Nb2MoO8 [Cm, #8] (spin-unpolarized) was studied in r2SCAN meta-GGA, where its mass per unit volume equals 4.41 g/cm^3 and its crystal binding energy relative to isolated atoms equals 6.32 eV per atom.

Within r2SCAN meta-GGA, AgUOsO6 [P21, #4] is found to have a volume of 13.8 Å³ per atom.

FeTi2O5 [Cmcm] was studied in r2SCAN+U, where its largest local moment equals 3.40 μ_B, its volume magnetization μ0M equals 0.00 T and its lowest energy among non-FM spin configurations, referenced to FM equals -13 meV per magnetic atom.

Within r2SCAN+rVV10, Li5NSe [P-6m2] is found to have a magnetic moment per atom of 0.00 Bohr magnetons per atom.

Y3Mn3Ga2Si [P-62m, #189] was studied in r2SCAN meta-GGA, where its ΔEf equals -0.54 eV per atom.

Within r2SCAN meta-GGA, ErZnF5 [C2/c] is found to have a volume of 14.2 Å³ per atom.

Cs2MoTcCl9 [R3m] was studied in r2SCAN+U, where its ΔEf equals -1.52 eV per atom.

ordered HfI1.5Br1.5 [Pmmn, #59] was studied in r2SCAN+D4, where its magnetic moment per atom equals 0.00 Bohr magnetons per atom.

ordered Mg0.5Hg0.5O [R-3m, #166] was studied in r2SCANh, where its theoretical energy gap equals 3.13 eV.

Na2MnN2 [I-4, #82] was studied in r2SCAN+rVV10, where its magnetic moment per atom equals 0.20 Bohr magnetons per atom.

Te2S7 [C2, #5] was studied in r2SCAN+rVV10, where its energy above the convex hull of competing phases equals 40 meV/atom.

LiMg4GaO6 [Fmmm] was studied in HSE06 hybrid DFT, where its theoretical energy gap equals 6.16 eV.

Within r2SCAN+U+rVV10, FeCr2Br6 [Pnnm, #58] is found to have a volume of 26.2 Å³ per atom.

Sr2FeRuO6 [P21/c, #14] was studied in r2SCAN+U, where its ΔEf equals -2.29 eV per atom.

Within GGA-PBE, V5MoSi2 [P42/nnm, #134] is found to have a magnetic moment per atom of 0.00 Bohr magnetons per atom.

La3Pd4Ga7 [Immm, #71] was studied in r2SCAN meta-GGA, where its volume equals 19.5 Å³ per atom.

LiErS2 [P63mc, #186] was studied in r2SCAN meta-GGA (remark: 4f levels left out), where its theoretical minimum direct energy gap equals 3.28 eV.

LiSc2SbO6 [Pmn21, #31] was studied in GGA-PBEsol, where its magnetic moment per atom equals 0.00 Bohr magnetons per atom.

Cs5AuSn4 [P-4m2, #115] was studied in r2SCAN meta-GGA, where its volume equals 54.1 Å³ per atom.

Within r2SCAN+rVV10, PbLuCuS3 [Cmcm, #63] is found to have a mass per unit volume of 7.28 g/cm^3, an energy above the convex hull of competing phases of -20 meV/atom and a crystal binding energy relative to isolated atoms of 4.80 eV per atom. Experiment gives PbLuCuS3 (phase not stated) a density of 7.124 g/cm³ (orthorhombic, calculated from X-ray cell).

Cs2Cd3Te4 [Ibam, #72] was studied in r2SCAN+rVV10, where its volume equals 38.1 Å³ per atom. As measured, it has a volume of 37.08 Å³/atom (diffraction).

SrGa2Se4 [Cccm, #66] was studied in r2SCAN+D3, where its mass per unit volume equals 4.86 g/cm^3 and its energy above the convex hull of competing phases equals -51 meV/atom.

Within r2SCAN meta-GGA, Th3Fe3Sb4 [I-43d, #220] is found to have a largest local moment of 2.20 μ_B, a volume magnetization μ0M of 0.30 T, an absolute spin polarisation at the Fermi level of 100 % and a lowest energy among non-FM spin configurations, referenced to FM of 32 meV per magnetic atom.

Within GGA-PBE, CaInGaAs2 [P-3m1, #164] is found to have a ΔEf of -0.61 eV per atom.